Simulation summary

When a neutral vacant platinum site (Vac_{Pt}) in Sr₂PtAgAs₂ (P6̄m2) (24-atom cell, from the pure elements) is calculated with LAK (remark: doubtful: it includes the strain energy of another functional's geometry), the formation energy is 1.11 eV.

We ran DFT (PBEsol) on K₄SeTe (R3̄m) (remark: without LO-TO splitting) and found that its highest zone-center phonon is 127 cm⁻¹.

We ran DFT (PBEsol) on Ru substituting for In (next to 3 As and 1 P) in CuPt-ordered In2PAs (R3m) (1 in 14) and found that its substitution energy is 1.67 eV.

In experiments on WS2 (R3m), the electron affinity is 3.62 eV (film, 1 layer, inverse photoemission with UPS). When a two-dimensional crystal of 2H-WS₂ (3 layers) is calculated with rev-vdW-DF2, the electron affinity is 4.22 eV.

When the (010) surface of InAl2AsSb2 (Cm) (8.7 Å film) is calculated with DFT (PBE), the surface energy is 0.47 J/m².

We ran PBE+D3(BJ) on a two-dimensional crystal of MgH₄ZnO₄ (P2/m) (2 layers) and found that its cleavage energy is 0.60 J/m².

When tantalum at the tungsten position (Ta_{W}) in TiWCS (P6̄m2) (1 in 8) is calculated with DFT (PBE) (remark: doubtful: it includes the strain energy of another functional's geometry), the substitution energy is -1.63 eV.

When In₂Al₂PAs₃(010) surface (Cm) (8.2 Å film) is calculated with HSE06@PBE, the electron affinity is 3.74 eV.